{"compound": "perovskite KO3Ta", "system": "applied [001]–[110] shear of +3.6%", "method": "PBEsol", "remark": "doubtful", "minimum optical phonon frequency ω_min at the Γ point (imaginary modes negative) [cm⁻¹]": 61.48}
{"compound": "Al2MgO4 spinel", "space_group": "Fd-3m, No. 227", "system": "uniaxial [110] strain of +2%", "method": "LDA", "strain energy [meV atom⁻¹]": 2.955, "uniaxial tensile stress (negative in compression) [GPa]": 5.247}
{"compound": "tetragonal Al4Ir6TaV", "space_group": "I4/mmm, No. 139", "system": "uniaxial [001] strain of +1.2%", "method": "PBEsol", "unit cell dimension a [Å]": 4.057, "lattice parameter c [Å]": 20.16, "crystallographic density D_x [g cm⁻³]": 14.94, "mean nearest-neighbour distance [Å]": 2.606, "min. Al–1NN distance [Å]": 2.578, "d_max from Al to its first coordination shell [Å]": 2.588}
{"compound": "Ba2LaTaO6", "space_group": "R-3", "method": "BLYP", "calculated smallest direct gap [eV]": 3.710}
{"compound": "tetragonal Ru3Ti2Zr", "space_group": "P4/mmm, No. 123", "method": "OFR2", "N(E) within ~0.2 eV of E_F [states/eV per atom]": 0.251}
{"compound": "Cd2Zn4SeS5", "space_group": "P1", "method": "PBEsol", "static relative permittivity": 9.6}
{"compound": "orthorhombic ordered Mg0.75Zn0.25Se", "space_group": "Amm2, No. 38", "system": "under biaxial strain of +2% in the (010) plane, other dimensions fixed", "method": "optPBE-vdW", "calculated E_g [eV]": 1.81}
{"compound": "rhombohedral Sb4Se3", "space_group": "R-3m, No. 166", "method": "HSE06+D3(BJ)", "calculated E_g [eV]": 0.00}
{"compound": "ScInGaAl3P6", "space_group": "P3", "method": "r2SCAN", "reciprocal of the direction-averaged inverse hole effective mass [m0]": 0.788, "Γ-point frequency of the computational cell's topmost phonon branch [cm⁻¹]": 410.3, "energy relative to the composition-weighted average of In2GaAl3P6 and Sc2GaAl3P6 in their P31m forms [meV atom⁻¹]": 1.959}
{"compound": "hexagonal AuRb", "space_group": "P-6m2, No. 187", "measured": "AuRb (Pm-3m): volume = 34.41 Å³/atom (293 K, diffraction)", "method": "PBEsol", "mean atomic volume [Å^3/atom]": 39.9}
{"compound": "rhombohedral LiSSeY", "space_group": "R3m, No. 160", "method": "r2SCAN+D3(BJ)", "minimum optical phonon frequency ω_min at the Γ point (imaginary modes negative) [cm⁻¹]": 138.6, "mean electronic dielectric constant ε_∞": 5.793, "directionally averaged long-wavelength refractive index": 2.407, "refractive index difference n_e − n_o": -0.201}
{"compound": "L10 MnPd", "system": "uniaxial [001] strain of +1%", "method": "r2SCAN", "net magnetic moment μ [μB/atom]": 0.00}
{"compound": "trigonal Ga2In3N6Sc", "space_group": "P3m1, No. 156", "method": "MACE-MPA-0+D3(BJ) (machine-learned potential)", "minimum optical phonon frequency ω_min at the Γ point (imaginary modes negative) [cm⁻¹]": 43.28}
{"compound": "orthorhombic Mg2O4Pd", "space_group": "Cmmm, No. 65", "method": "LDA", "remark": "without LO-TO splitting", "highest-frequency Γ mode without LO–TO splitting [cm⁻¹]": 615}
{"compound": "orthorhombic ordered Mo0.4W0.6C", "space_group": "Amm2, No. 38", "system": "using the Ta2W3C5 cell parameters", "method": "r2SCAN", "bulk resistivity at room temperature [uOhm cm]": 13.8}
{"compound": "tetragonal Al2GaIn3P6", "space_group": "P-4m2, No. 115", "method": "r2SCAN", "crystallographic density D_x [g cm⁻³]": 3.944, "mean nearest-neighbour distance [Å]": 2.426, "unit cell dimension a [Å]": 4.013, "lattice parameter c [Å]": 17.09, "average of the 4 shortest interatomic distances from the P site [Å]": 2.463}